Crystal & Space group & System & Theory & Volume per atom [Å3/atom] & experimental value \\
\hline
TaRuRhCo & Pmmm, no. 47 & at 7.5 GPa & PET-OMat-S (machine-learned potential) & 14 & - \\
Li$_{2}$NiIn & F$\bar{4}$3m, no. 216 & - & PBEsol & 14 & - \\
LaBN2 & P-1 & +1.5% biaxial strain in the (010) plane & PBEsol & 13 & unstrained LaBN2 (P-1): volume = 12.64 Å³/atom (diffraction) \\
rhodium triantimonide & Im$\bar{3}$, no. 204 & - & PBEsol & 25 & volume = 24.59 Å³/atom (diffraction) \\
Ga$_{5}$AlAs$_{6}$ & Cm, no. 8 & - & GFN1-xTB (tight binding) & 24 & - \\
Mn$_{3}$CuO$_{4}$ & R$\bar{3}$m, no. 166 & - & MACE-MPA-0 (machine-learned potential) & 11 & - \\
ordered Ga$_{0.75}$Al$_{0.25}$N & P$\bar{4}$3m, no. 215 & biaxially strained by -1% in the (001) plane & GFN1-xTB (tight binding) & 13 & - \\
SrFe$_{2}$SiO$_{6}$ & C2, no. 5 & - & PBE+U & 13 & - \\
ordered Zr$_{0.5}$Ti$_{0.5}$Si & P2$_{1}$/m, no. 11 & - & PET-OMat-S (machine-learned potential) & 16 & - \\
barium orthoplumbate & Pbam, no. 55 & - & PET-OMAD-S (machine-learned potential) & 18 & Ba2PbO4 (I4/mmm): volume = 17.44 Å³/atom (diffraction) \\
ordered Sn$_{0.25}$Si$_{0.25}$Ge$_{0.5}$ & Cm, no. 8 & biaxially strained by -3% in the (100) plane & PET-OMAD-S (machine-learned potential) & 24 & - \\
AuFeOS & R3m & -1.2% biaxial strain in the (0001) plane & rev-vdW-DF2 & 15 & - \\
Sn$_{4}$C$_{3}$Ge & Pmm2, no. 25 & - & LDA & 18 & - \\
Li2TaNbO6 & R3 & -1.2% biaxial strain in the (0001) plane & PBE & 11 & - \\
ordered AlSb$_{0.25}$As$_{0.75}$ & P$\bar{4}$3m, no. 215 & - & LDA+SOC & 24 & - \\
TiBi$_{2}$S$_{6}$ & Fdd2, no. 43 & - & PBE & 36 & - \\
ordered AlSb$_{0.25}$P$_{0.75}$ & P$\bar{4}$3m, no. 215 & +2% axial strain in the [001] direction & MACE-MPA-0+D3(BJ) (machine-learned potential) & 22 & - \\
PtCo3Si4 & R3 & - & GFN1-xTB (tight binding) & 13 & - \\
NbHf$_{3}$O$_{8}$ & C222, no. 21 & +0.8% axial strain in the [100] direction & PBEsol & 14 & - \\
ZrRuPtSi$_{2}$ & I$\bar{4}$m2, no. 119 & - & revPBE & 16 & - \\
2H-tin(IV) sulfide & - & - & PBEsol+D3(BJ) & 21 & - \\
NiFe & P4mm, no. 99 & initialized in the P4mm phase & EAM (force field) & 11 & NiFe (P4/mmm): volume = 11.49 Å³/atom (diffraction) \\
WN2 & P63/mmc & - & AM05 & 9 & WN2 (R-3m): volume = 13.18 Å³/atom (diffraction) \\
NaCl-type strontium telluride & - & +1.2% axial strain in the [001] direction & LDA & 35 & - \\
TiSnTe$_{4}$ & P2/m, no. 10 & - & r2SCAN+D3(BJ)-ATM & 31 & - \\
CaMg$_{14}$Nb & P$\bar{6}$m2, no. 187 & biaxially strained by -0.8% in the (0001) plane & r2SCAN+D3(BJ) & 22 & - \\
Ni$_{2}$AgCuPd$_{2}$ & Amm2, no. 38 & - & MACE-MPA-0 (machine-learned potential) & 16 & - \\
Mo$_{3}$TiSe$_{8}$ & Pmm2, no. 25 & - & PBE+D3(BJ) & 20 & - \\
CuAu-ordered In$_{0.5}$Ga$_{0.5}$Sb & - & -2% axial strain in the [110] direction & PBEsol & 31 & - \\
Te$_{4}$Se$_{5}$ & P1, no. 1 & P1-ordered, unlike-pair fraction 22% & PET-OMAD-S (machine-learned potential) & 27 & - \\
hexagonal cadmium telluride & - & - & PET-OMat-S (machine-learned potential) & 36 & CdTe (F-43m): volume = 34.01 Å³/atom (diffraction) \\
CuAlW$_{2}$O$_{8}$ & P2, no. 3 & - & PBE & 11 & - \\